Computed values

Ge3Sb2Se3Te3 (space group Cm) was studied in HSE, where its computed band gap equals 0.65 eV.

Within revPBE+D3, the (110) surface of chalcopyrite CuInSe2 (space group I-42d) (6.1 Å film) is found to have a computed band gap of 0.66 eV. When bulk CuInSe2 (I-42d) is measured, the band gap is 1.04 eV (298 K).

Within HSE06@PBE, a two-dimensional crystal of orthorhombic Ge$_2$NBr (space group Pmn2$_1$) (1-layer-thick film) is found to have a computed band gap of 1.45 eV.

Within LDA, a sheet of LaYGeI2 (space group R3m) (2 layers) is found to have a computed band gap of 0.00 eV.

chalcopyrite BeGeAs$_2$ was studied in PBE+D3(BJ), where its computed band gap equals 0.66 eV.

Within PBE0@PBE, Na4O8SSe (space group F222) is found to have a computed band gap of 6.27 eV.

A two-dimensional crystal of 3R-MoS$_2$ (space group R3m) (1-layer-thick film) was studied in HSE06@PBE, where its computed band gap equals 2.20 eV.

Within GGA-PBE, the (110) surface of Fe3PtPd2 (space group P4/mmm) (3.8 Å film) is found to have a computed band gap of 0.00 eV.

Within r²SCAN, tetragonal BaCaTi$_2$O$_6$ (space group P4/mmm) is found to have a computed band gap of 2.25 eV.

The (111) face of cubic Ir$_2$P (space group Fm$\bar{3}$m) (thickness t = 6.5 Å) was studied in rev-vdW-DF2, where its computed band gap equals 0.00 eV.

Within HSEsol, rhombohedral ordered In$_{1.5}$Ga$_{0.5}$O$_3$ (space group R3) is found to have a computed band gap of 2.88 eV.

The (110) face of cubic AlSb (space group F$\bar{4}$3m) (thickness t = 11.0 Å) was studied in HSE06@PBE, where its computed band gap equals 1.12 eV. In experiments on bulk AlSb (F-43m), the band gap is 1.62 eV (300 K).

Within r²SCAN, alpha-quartz SiO$_2$ (space group P3$_1$21) is found to have a computed band gap of 6.60 eV. Measurements on SiO2 (P3121) find a band gap of 9.0 eV (quartz, approximate).

Within r²SCAN, the (010) face of monoclinic AlB$_3$N$_2$P$_2$ (space group Cm) (thickness t = 7.6 Å) is found to have a computed band gap of 1.05 eV.

A (0001) surface slab of Zr$_3$CN (approximately 10 Å thick) was studied in GGA-PBEsol, where its computed band gap equals 0.00 eV.

Within PBE0@PBE, the (11$\bar{2}$0) face of rhombohedral ordered Mg$_{0.5}$Zn$_{0.5}$O (space group R3m) (thickness t = 6.5 Å) is found to have a computed band gap of 4.56 eV. Experiment gives Mg0.5Zn0.5O (alloy, P63mc) a band gap of 4.5 eV (film).

Within r²SCAN, the (110) face of B2 VFe (thickness t = 8.0 Å) (remark: doubtful) is found to have a computed band gap of 0.00 eV.

The (100) surface of Ga4AlAs5 (space group Imm2) (8.1 Å film) was studied in HSE06@PBE, where its computed band gap equals 1.69 eV. In the lab, Al0.2Ga0.8As (alloy, F-43m) shows a band gap of 1.76 eV (film, low temperature, -400 mV bias, photocurrent onset).

Within r²SCAN, the (11$\bar{2}$0) face of trigonal ordered Sn$_{0.25}$Ge$_{0.75}$ (space group P3m1) (H-terminated 8.3 Å slab) is found to have a computed band gap of 1.40 eV.

A sheet of 1T-HfS2 (space group P-3m1) (2 layers) was studied in optB86b-vdW, where its computed band gap equals 1.11 eV. Experimentally, bulk HfS2 (P-3m1) has a band gap of 1.96 eV (indirect).

Within PBE0@PBE, the (10$\bar{1}$0) face of wurtzite ZnTe (space group P6$_3$mc) (thickness t = 14.8 Å) is found to have a computed band gap of 3.18 eV. Experiment gives ZnTe (P63mc) a band gap of 2.3 eV (nanostructure, micro-photoluminescence of single nanowires at room temperature).

The (110) face of cubic BAs (space group F$\bar{4}$3m) (thickness t = 10.2 Å) was studied in PBE+D3(BJ), where its computed band gap equals 0.51 eV. In experiments on BAs (cubic, F-43m), the band gap is 2.1 eV (single crystal, (110) face, approximate, interior of cleaved surface, p-type, possible tip-induced band bending, scanning tunnelling spectroscopy).

TaS2 (space group R-3m) was studied in GGA-PBE, where its computed band gap equals 0.00 eV.

A (10$\bar{1}$0) surface slab of NiAs (approximately 9 Å thick) was studied in LDA, where its computed band gap equals 0.00 eV.